Calculated properties

crystal; space group; case; functional; remark; result; experimental value
trigonal Te; P3121; (0001) surface, 17.9 Å film; DFT (LDA); -; specific surface energy 0.47 J/m2; -
tetragonal MnFe2Co (110) surface; P4mm, no. 99; 8.0 Å thick film; DFT-PBE; -; "density of states within about 0.2 eV of the Fermi energy 1.227 states/eV per atom; electron spin polarization in an energy window around EF 12.63 %; max. atomic spin moment ms 3.020 Bohr magnetons"; -
monoclinic LaTaO4 (010) surface; P2/c, no. 13; 5.7 Å thick film; MACE-MPA-0 (machine-learned potential); -; specific surface energy 0.52 J/m2; -
tetragonal CdP2; I4122, no. 98; silicon-for-phosphorus substitution, sublattice concentration 1/16; DFT-r2SCAN; -; "computed largest gap near EF 0.922 eV; computed occupied-unoccupied gap 0.000 eV"; undoped CdP2 (P43212): band gap = 2.06 eV (single crystal, 300 K)
rhombohedral Zn2Ti3O8; R-3m, no. 166; -; DFT-PBEsol; -; "computed largest gap near EF 1.884 eV; computed occupied-unoccupied gap 1.884 eV"; -
tetragonal HfSiS; P4/nmm, no. 129; biaxially strained by -1% in the (001) plane; DFT-PBEsol; -; "cell length a 3.468 Å; c 8.002 Å"; unstrained HfSiS (P4/nmm): a = 3.52, c = 8 Å (diffraction)
trigonal Ga6AsP2Sb3 (10-10) surface; P31m, no. 157; 6.2 Å thick film; DFT (LDA); -; electron affinity 4.77 eV; -
Mg2CuZnO4; Pmmm; -; DFT-PBEsol; -; "calculated density 5.339 g/cm^3; average nearest-neighbor distance ⟨dNN⟩ 2.087 Å; cell length a 3.001 Å; b 4.175 Å; c 5.997 Å; average distance d_avg from Mg to the 6 nearest atoms 2.110 Å"; -
Ga2NP; R3m; -; DFT (LDA); doubtful: it includes the strain energy of another functional's geometry; ΔEf -0.32 eV per atom; -
perovskite CdSnO3 (001) surface; -; 5.5 Å thick film; DFT-PBEsol; -; "average nearest-neighbor distance ⟨dNN⟩ 2.055 Å; film thickness (nucleus to nucleus) 4.534 Å; minimum distance between any two atoms 1.967 Å"; -
tetragonal Ta3Mo3N4; P4mm, no. 99; -; DFT-PBEsol; -; density of states within about 0.4 eV of the Fermi energy 0.330 states/eV per atom; -
orthorhombic MgZnF4 (100) surface; Cmmm, no. 65; 6.7 Å thick film; DFT-PBE; -; computed E_gap 4.34 eV; -
tetragonal LuRu2Si2 (100) surface; I4/mmm, no. 139; 6.2 Å thick film; DFT-PBEsol; -; density of states within about 0.2 eV of the Fermi energy 0.705 states/eV per atom; -
cubic IrRhZnGe; F-43m, no. 216; -; DFT-PBE; -; lowest Γ-point phonon frequency excluding acoustic modes (imaginary reported as negative) 141.7 cm-1; -
hexagonal ThAu2; P6/mmm, no. 191; neutral gold on the thorium site, 36-atom simulation cell; DFT-r2SCAN; -; "mean radial shift ⟨Δr⟩ of the defect's first neighbours (negative if inward) -0.020 Å; maximum change in position of a host atom 0.167 Å"; -
ZnGeBr6; R3; -; PBE+D3(BJ); -; bulk modulus K 17 GPa; -
hexagonal Zr3Ru3V2Si; P-6, no. 174; -; DFT-r2SCAN; -; density of states within about 0.4 eV of the Fermi energy 0.839 states/eV per atom; -
trigonal ScAlN2 (11-20) surface; P3m1, no. 156; 5.0 Å thick film; DFT-r2SCAN; -; electron affinity 2.27 eV; -
vacancy-ordered double perovskite Cs2WCl6 (111) surface; -; 6.1 Å thick film; DFT-PBE; -; E_vac − EF 3.79 eV; -
tetragonal WSi2 (110) surface; I4/mmm, no. 139; 6.8 Å thick film; optB88-vdW; -; density of states within about 0.2 eV of the Fermi energy 0.693 states/eV per atom; -
tetragonal Mg2SSe; P-4m2, no. 115; -; PET-MAD-S 1.6 (machine-learned potential); -; V/N 24.5 Å³/atom; -
orthorhombic GaAlNP; Pmm2, no. 25; neutral nitrogen vacancy, 32-atom simulation cell; DFT-PBE; -; "mean radial shift ⟨Δr⟩ of the defect's first neighbours (negative if inward) 0.104 Å; maximum change in position of a host atom 0.247 Å"; -
HgZnSe2; P3m1; (11-20) surface, 4.1 Å film; DFT-PBEsol; -; computed E_gap 1.99 eV; -
monoclinic In2YAlN4; Pm, no. 6; lead-for-yttrium substitution, sublattice concentration 1/4; DFT-PBEsol; -; ΔE_sub 4.91 eV; -